Calculated properties

compound & symmetry & system & lab value & theory & remark & result \\
\hline
orthorhombic platinum palladium nickel silicide PtPd$_2$Ni$_3$Si$_3$ & Amm2, no. 38 & - & - & MACE-MPA-0 (machine-learned potential) & without LO-TO splitting & top optical phonon 361 cm-1 \\
rhombohedral intermetallic TaCuAl$_{10}$ & R$\bar{3}$, no. 148 & - & - & PET-OMat-S (machine-learned potential) & - & shear modulus (Hill average) 32.12 GPa; Young's modulus (Hill average) 86.25 GPa; elastic constant C11 130.9 GPa; elastic constant C12 71.25 GPa; elastic constant C13 61.67 GPa; elastic constant C33 176.7 GPa \\
PtPb & P63/mmc & - & volume 21.49 Å³/atom (diffraction) & r²SCAN & - & volume 22 Å³/atom \\
orthorhombic CuGe$_3$Te$_4$ & Cmmm, no. 65 & - & - & MACE-MPA-0 (machine-learned potential) & - & lowest optical phonon at the zone centre (negative if imaginary) -47.64 cm⁻¹ \\
trigonal GaGe$_2$SbS$_5$ & P3m1, no. 156 & - & - & HSE & - & calculated band gap 0.6 eV \\
monoclinic yttrium scandium aluminum nitride YScAlN$_3$ & Cm, no. 8 & - & - & r²SCAN & doubtful & mean electron mass 0.33 m_e \\
trigonal calcium mercury zinc sulfide CaHgZn$_2$S$_4$ & P3m1, no. 156 & - & - & GGA-PBE & - & mean electron mass 0.16 m_e \\
tetragonal ordered CsCl$_{0.5}$Br$_{0.5}$ & P4mm, no. 99 & - & - & GGA-PBE & - & volume 40 Å³/atom \\
orthorhombic lead iron oxide PbFe$_2$O$_4$ & Ama2, no. 40 & - & - & MACE-MPA-0 (machine-learned potential) & not the ground state & volume 17 Å³/atom \\
triclinic ordered Sn$_{0.5}$Ge$_{0.5}$S$_{1.5}$Se$_{0.5}$ & P1, no. 1 & +1.5% (001) biaxial strain & - & r²SCAN & - & lattice constant a 5.923 Å; lattice constant b 6.033 Å; lattice constant c 6.249 Å; density 3.637 g/cm³; mean distance to the nearest neighbour 2.280 Å; shortest distance from Se to its first shell of neighbours 2.356 Å \\
monoclinic PbSe$_2$O$_5$ & P2$_1$/c, no. 14 & - & a = 4.515 Å (295 K, diffraction structure determination, on the paper's own axes); PbSe2O5 (monoclinic): density 5.93 g/cm³ (X-ray diffraction) & r²SCAN & - & lattice constant a 4.569 Å; lattice constant b 9.533 Å; lattice constant c 12.53 Å; density 5.794 g/cm³; mean distance to the nearest neighbour 1.800 Å; β of the conventional cell 110.8 ° \\
sodium chloride NaCl & - & - & band gap 8.8 eV (single crystal, approximate, from Wannier-Mott exciton series limit) & PBE+D3 & - & calculated band gap 5.1 eV \\